Computed values

PBEsol gives CaAu2Al (R-3m) a mean atomic volume of 21.0 Å³ per atom.

MS-B86bl gives Ni8MoCr (P4/m) a mean atomic volume of 10.9 Å³ per atom.

AM05+SOC predicts that MgCuSn (F-43m) has a mean atomic volume of 19.5 Å³ per atom. As measured, it has a volume of 20.09 Å³/atom (diffraction).

MACE-MPA-0 (machine-learned potential) predicts that CaGe4O9 (C2) has a mean atomic volume of 12.6 Å³ per atom.